Calculated properties

AgNaCl2 (space group #123)
functional: PBE
heat of formation: -1.1 eV/atom

ordered Ta0.5Nb0.5N (space group #44)
functional: LDA
directionally averaged hole effective mass (harmonic mean): 0.154 m0

GeBiSbTe4, nanosheet
functional: LAK
remark: doubtful
electron affinity χ: 4.1 eV

BiInPBr, nanosheet
functional: MS2
calculated E_gap: 0.0 eV

copper
functional: r2SCAN
N(E) within ~0.2 eV of E_F: 0.291 states/eV per atom
⟨v_F⟩: 11.39 10⁵ m/s

PtPdSi2 (space group Pmn21), on the lattice of PtNiSi2
functional: LDA (VWN)
N(E) within ~0.2 eV of E_F: 0.203 states/eV per atom

NbScC2 (space group #166)
functional: PBEsol
a: 3.175 Å
cell length c: 15.78 Å
theoretical density: 5.852 g/cm3
average nearest-neighbour interatomic distance: 2.236 Å

hcp Mg (space group P63/mmc)
functional: LDA
N(E) within ~0.2 eV of E_F: 0.368 states/eV per atom
total-energy difference E − E_R-3m: -3.58 meV atom⁻¹
G_VRH: 23.35 GPa
polycrystalline Young's modulus (Hill): 59.20 GPa
VRH Poisson's ratio: 0.268
longitudinal sound speed in the polycrystalline material: 6.266 km s⁻¹
lab value: shear modulus = 17.3 GPa (A3, 298 K), Young's modulus = 45 GPa (soft), Poisson's ratio = 0.28 (hcp, 298 K), longitudinal speed of sound = 5.77 km/s (polycrystal, 295 K)

ZrMoC2 (space group P4/mmm)
functional: r2SCAN
a: 3.212 Å
cell length c: 4.491 Å
theoretical density: 7.572 g/cm3
average nearest-neighbour interatomic distance: 2.245 Å
shortest C nearest-neighbour distance: 2.245 Å
d_max from C to its first coordination shell: 2.271 Å

PbScSe2I (space group #119), lattice fixed to that of ScSnSe2I
functional: LDA
calculated E_gap: 0.8 eV

TiZrBa2O6 (space group #225)
functional: LDA
remark: doubtful: it includes the strain energy of another functional's geometry
heat of formation: -3.6 eV/atom

InBGe (space group #194)
functional: PET-OMAD-S (machine-learned potential)
heat of formation: 0.4 eV/atom

Co3NiSi8 (space group I4/mmm), +1.5% uniaxial strain along [110], other dimensions held
functional: r2SCAN
N(E) within ~0.4 eV of E_F: 0.264 states/eV per atom

NbCrS4 (space group #65), ferromagnetic (010) planes stacked antiferromagnetically
functional: r2SCAN
remark: doubtful: it includes the strain energy of another functional's geometry
energy relative to the FM-initialized state: -19.63 meV per Cr atom

NbHf3O8 (space group #115)
functional: r2SCAN
atomic volume: 11 Å3/atom

α-TiNBr (space group Pmmn), -0.75% biaxial strain in the (001) plane
functional: PET-OMAD-S+D3(BJ) (machine-learned potential)
E(ε) − E(0): 1.379 meV atom⁻¹
mean in-plane stress σ_∥ (positive = tensile): -1.748 GPa

La2NiTiO6 (space group P4/mmm)
functional: MACE-MPA-0 (machine-learned potential)
remark: without LO-TO splitting
highest optical phonon frequency at Γ: 668 cm⁻¹

HfZrPb2O6 (space group #123)
functional: SevenNet-l3i5 (machine-learned potential)
elastic tensor component C44: 62.19 GPa

VCaSrO4 (space group #107), -1.6% strain applied along the [001] axis
functional: revPBE
net magnetization: 0.1 μ_B/atom

Zr2P2ClBr, nanosheet, in-plane strain: +1%, biaxial
functional: HSE06
remark: doubtful: the step to a band edge, which was taken from another method's bands, may not hold here
calculated E_g (direct): 1.552 eV

ordered GaSe0.75S0.25 (space group #156)
functional: HSE06
calculated E_g (direct): 1.679 eV

MgGe2TeO6 (space group #225)
functional: PBE
softest optical mode frequency at q = 0 (negative if unstable): -241.6 cm⁻¹

SnTi2PbO6 (space group #123)
functional: PBE
remark: doubtful: it includes the strain energy of another functional's geometry
heat of formation: -2.3 eV/atom

trigonal tellurium
functional: LDA
remark: without LO-TO splitting
highest optical phonon frequency at Γ: 126 cm⁻¹
lab value: highest zone-centre phonon = 141.1 cm⁻¹ (hexagonal (trigonal) tellurium, Raman)